DFT results

| crystal | symmetry | case | method | remark | result | observed |
|---|---|---|---|---|---|---|
| CsCl-type SrO | - | - | LDA | - | mean electron effective mass 0.47 m_e | SrO (Fm-3m): electron mass = 0.77 m_e (polaron, Hall mobility) |
| LiLa₂TaO₆ | P2₁/c, No. 14 | +2.4% shear, axes [100] and [010] | PET-OMAD-S+D3(BJ) (machine-learned potential) | - | energy relative to the unstrained cell 1.147 meV/atom; shear stress 1.188 GPa | - |
| Fe3Ir | P4/mmm | +3.6% biaxial strain in the (001) plane, other dimensions held | PBEsol+SOC | - | density of states within about 0.2 eV of the Fermi level 0.686 states/eV per atom; largest spin moment on one atom 2.765 μB; largest orbital moment on one atom, in size 0.108 μB | - |
| W₆PtAl | P4/mmm, No. 123 | - | r²SCAN | - | density of states within about 0.2 eV of the Fermi level 0.530 states/eV per atom | - |
| FeCu₂Al₄ | R-3m, No. 166 | R-3m configuration, 100% heteroatomic pairs | rMS-RPBEl | doubtful: the average over energy may be far from the value at the Fermi level itself, and can even change the other way | density of states within about 0.4 eV of the Fermi level 0.353 states/eV per atom | - |
| NaLiCa2Br6 | R3 | - | r²SCAN | - | hole mass (harmonic mean over directions) 1.121 m_e | - |
| mawsonite Cu₆Fe₂SnS₈ | - | (001) biaxial strain, ε∥ = +3%, ε⊥ = 0 | r²SCAN | not the ground state | net magnetic moment 0.4 μB/atom | - |
| Mo2As3 | C2/m | +0.8% biaxial strain in the (001) plane | PET-MAD-S 1.6 (machine-learned potential) | - | energy relative to the unstrained cell 1.562 meV/atom; mean in-plane stress, positive in tension 1.736 GPa | - |
| K4NiPdSe4 | C2/m | - | GW (G0W0 from r2SCAN) | - | calculated smallest direct gap 1.736 eV | - |
| Zr₃C₂ | P4/mbm, No. 127 | - | r2SCAN+SOC | - | volume 14 Å³/atom | - |
| ordered PbS₀.₂₅Se₀.₅Te₀.₂₅ | F222, No. 22 | - | PBEsol | - | volume 29 Å³/atom | - |
| Ba2MgN6C6O6 | R-3 | - | HSE06 | - | calculated smallest direct gap 5.741 eV | - |
| SbTaO₄ | Cmc2₁, No. 36 | - | PBEsol | - | volume 14 Å³/atom | SbTaO4 (Pnna): volume = 13.37 Å³/atom (diffraction) |
| SiO2 | I41/amd | - | HSE06 | - | calculated smallest direct gap 9.257 eV; energy relative to the C2/m structure 10.22 meV/atom | SiO2 (P42/mnm): optical gap = 8.75 eV (single crystal, 290 K, optical absorption threshold) |
| AsO₂ | C2/m, No. 12 | - | TPSS | - | calculated band gap 2.6 eV | - |
| Ba3SSe2 | P-3m1 | +2% biaxial strain in the (11-20) plane | evGW0@PBEsol | - | calculated smallest direct gap 3.703 eV | - |
| Pb₂SnS₂Te | P-3m1, No. 164 | - | PET-OMAD-S (machine-learned potential) | - | shear modulus (Hill average) 26.20 GPa; Young's modulus (Hill average) 67.17 GPa; elastic constant C11 84.94 GPa; elastic constant C12 28.69 GPa; elastic constant C13 41.26 GPa; elastic constant C33 69.37 GPa | - |
| Mn₃Co | P6₃/mmc, No. 194 | - | rev-vdW-DF2 | - | density of states within about 0.2 eV of the Fermi level 1.144 states/eV per atom | - |
| BiNbO4 | P2/c | - | vdW-DF2 | - | hole mass (harmonic mean over directions) 0.882 m_e | - |
| RbFeO6I | P312 | at 5 GPa | r2SCAN+SOC | - | net magnetic moment 0.2 μB/atom | - |
| Pd₂SnS₆ | C2/m, No. 12 | with the lattice vectors of Pd₂GeS₆ | PBEsol | - | calculated band gap 0.6 eV | - |
| VPdTe₄ | Cm, No. 8 | - | rev-vdW-DF2 | - | calculated band gap 0.0 eV | - |
| YbPt₅ | P6/mmm, No. 191 | +2.4% [0001] uniaxial strain | TPSS | doubtful: the average over energy may be far from the value at the Fermi level itself, and can even change the other way | density of states within about 0.2 eV of the Fermi level 0.635 states/eV per atom | - |
| BiF₃ | Cmcm, No. 63 | - | HSE06+D3 | - | calculated smallest direct gap 6.397 eV; median energy of the optical transitions 9.887 eV | - |
| MgIrAgIn | P-43m, No. 215 | - | MACE-MPA-0 (machine-learned potential) | - | volume 17 Å³/atom | - |
| Sc3Pd4Zn2 | C2/m | - | HISS+SOC | - | calculated band gap 0.0 eV | - |
| C4H12F4O2Te2Sn2 | P-1 | - | SevenNet-0+D3(BJ) (machine-learned potential) | - | shear modulus (Hill average) 4.86 GPa; Young's modulus (Hill average) 13.00 GPa; Poisson's ratio (Hill average) 0.337 | - |
| Lu₄FeZn₃ | P4/mmm, No. 123 | - | MS1 | - | density of states within about 0.2 eV of the Fermi level 0.638 states/eV per atom | - |
| YZn₂Ga₂ | I4/mmm, No. 139 | - | PBEsol | - | volume 18 Å³/atom | - |
| LaCu2Ga2 | P4/nmm | on the lattice of LaIr2Ga2 | HSEsol | - | density of states within about 0.2 eV of the Fermi level 0.520 states/eV per atom | - |
| Mn₅Co | P-62m, No. 189 | - | PBEsol | - | lowest optical phonon at the zone centre (negative if imaginary) 186.3 cm⁻¹; reflectance at 589 nm 72.53 %; refractive index at 589 nm 4.949 | - |
| BaCu₂SiSe₄ | I222, No. 23 | uniaxial [100] strain of +1.6%, laterally clamped | SevenNet-0 (machine-learned potential) | - | energy relative to the unstrained cell 1.462 meV/atom; uniaxial stress, positive in tension 1.139 GPa | - |